Computed values

Crystal & Symmetry & System & Theory & Remark & Result & experiment \\
\hline
alpha-WP$_2$ & - & substitutional selenium on the phosphorus site (8-fold site), 1 out of 24 & GGA-PBEsol & - & substitution energy 1.15 eV & - \\
Al3AsP2 & P3m1 & neutral Al vacancy (next to 3 As and 1 P), 24-atom cell, from the pure elements & DFT-LDA & doubtful: it includes the strain energy of another functional's geometry & defect formation enthalpy ΔH$_f$ 4.24 eV & - \\
AgAl & P-6m2 & - & r2SCAN meta-GGA & - & DOS near E$_F$ (about ±0.2 eV) 0.231 states/eV per atom; Fermi-surface average of v$_F$ 10.40 10⁵ m/s & - \\
SnSi2 & C2/m & - & GFN1-xTB (tight binding) & - & average volume per atom 24.9 Å³/atom & - \\
SnPb3Se4 & Pm-3m & - & PET-OMAD-S (machine-learned potential) & - & arithmetic mean of the Voigt and Reuss shear moduli 21.85 GPa; aggregate Young's modulus Y (VRH) 56.93 GPa; mixing energy relative to PbSe and SnSe in the Fm$\bar{3}$m structure 2.930 meV/atom; Poisson's ratio (Hill) 0.303; speed of sound (longitudinal, polycrystalline) 3.138 km/s; aggregate shear-wave velocity V$_S$ 1.669 km/s & - \\
HfTiC & No. 160 & - & GGA-PBEsol & - & average volume per atom 14.4 Å³/atom & - \\
(11$\bar{2}$0) ordered Mg$_{0.5}$Zn$_{0.5}$O surface & No. 156 & 6.6 Å thick film & GGA-PBE & - & mean nearest-neighbor separation 1.928 Å; z$_{max}$ − z$_{min}$ of the slab's atomic positions 5.037 Å; shortest nearest-neighbor distance 1.888 Å & - \\
(100) ordered Sn$_{0.5}$Si$_{0.5}$O$_2$ surface & No. 113 & 8.9 Å thick film & HSE06@PBE & - & calculated lowest direct bandgap 3.673 eV & - \\
CeFe2Si2 & I4/mmm, no. 139 & - & PET-OMat-S (machine-learned potential) & - & formation energy -0.66 eV atom⁻¹ & - \\
Li$_2$AgAlN$_2$ & No. 31 & neutral hydrogen at an interstitial site, supercell size: 24 atoms & GGA-PBE & - & largest host-atom relaxation distance 0.507 Å & - \\
stishovite (SiO$_2$) & No. 136 & (001) surface, 4.0 Å thick film & PW91 & - & conduction band minimum below the vacuum level 5.04 eV & SiO2 (amorphous): electron affinity 0.9 eV (298 K) \\
GaAlPSb & No. 156 & - & PET-OMat-S (machine-learned potential) & - & lowest optical-branch frequency at the BZ center (negative for an imaginary mode) 52.91 1/cm & - \\
(110) TiNi$_2$AuZn$_2$ surface & No. 99 & 4.2 Å thick film & r2SCAN+rVV10 & - & DOS near E$_F$ (about ±0.2 eV) 0.664 states/eV per atom & - \\
BiSbSe$_3$ & No. 160 & free-standing 2D crystal, 1L & PBE+D3(BJ) & doubtful & E$_{vac}$ − E$_{VBM}$ 5.66 eV & - \\
zinc-blende ZnSe & F-43m & (110) surface, 13.9 Å film & GGA-PBE & - & conduction band minimum below the vacuum level 3.85 eV & electron affinity 4.12 eV ((110) face, photoemission ionisation energy minus band gap) \\
(010) Mg$_2$ZnSi$_3$N$_6$ surface & No. 8 & 9.2 Å thick film & GGA-PBE & - & E$_{vac}$ − E$_{VBM}$ 4.79 eV & - \\
YSc2InN4 & I-4m2 & (100) surface, 9.4 Å film & GGA-PBE & - & E$_{vac}$ − E$_{VBM}$ 3.73 eV & - \\
ordered Zr$_{0.5}$Ti$_{0.5}$O$_2$ & No. 119 & neutral antisite titanium on the zirconium sublattice, +1.6% biaxial (001) strain, 30-atom supercell, elemental reference states & DFT-LDA & doubtful: it includes the strain energy of another functional's geometry & defect formation enthalpy ΔH$_f$ 1.50 eV & - \\
lautite (CuAsS) & No. 62 & neutral antisite copper on the sulfur sublattice, supercell size: 24 atoms, reference: pure elements & optB88-vdW & doubtful: it includes the strain energy of another functional's geometry & defect formation enthalpy ΔH$_f$ 2.89 eV & - \\
(110) face-centered cubic Ir surface & - & 16.3 Å thick film & GGA-PBEsol & - & DOS near E$_F$ (about ±0.2 eV) 1.140 states/eV per atom & - \\
Ge5SiN8 & I-4 & - & revPBE+D3(BJ) & - & B$_0$ 186 GPa & - \\
(101) theta-Al$_2$Cu surface & - & 5.7 Å thick film & GGA-PBEsol & - & vacuum work function 4.32 eV & - \\
(11$\bar{2}$0) CuPt-ordered GaAs$_{0.5}$Sb$_{0.5}$ surface & No. 160 & 4.2 Å thick film & GGA-PBE & - & E$_{vac}$ − E$_{VBM}$ 4.95 eV & - \\
Ca$_2$CrMoO$_8$ & No. 119 & - & r2SCAN meta-GGA & doubtful & calculated band-gap energy 2.88 eV & - \\
NbSe$_2$ & - & free-standing 2D crystal & GFN1-xTB (tight binding) & - & DOS near E$_F$ (about ±0.4 eV) 0.987 states/eV per atom & - \\
tetragonal ZrO$_2$ & - & substitutional niobium on the zirconium site, 1 out of 8 & GGA-PBEsol & doubtful & largest local magnetic moment (spin contribution) 0.428 Bohr magnetons & - \\
(100) ordered W$_{0.25}$Mo$_{0.75}$ surface & No. 12 & 13.3 Å thick film & r2SCAN meta-GGA & - & vacuum work function 4.64 eV & - \\
(110) RhPt surface & No. 123 & 3.8 Å thick film & revPBE & - & DOS near E$_F$ (about ±0.2 eV) 1.778 states/eV per atom & - \\
GdLuO$_3$ & No. 156 & - & MACE-MPA-0 (machine-learned potential) & - & B$_0$ 152 GPa & - \\
YTi2Ga4 & I4/mmm & Si substituting for Ga, 6.25% Si & DFT-LDA & - & DOS near E$_F$ (about ±0.4 eV) 0.755 states/eV per atom & - \\
VSn$_2$MoO$_8$ & No. 44 & - & GGA-PBEsol & - & average volume per atom 11.4 Å³/atom & - \\
Zn5S2Te3 & R3m & - & AM05 & - & calculated band-gap energy 0.38 eV & - \\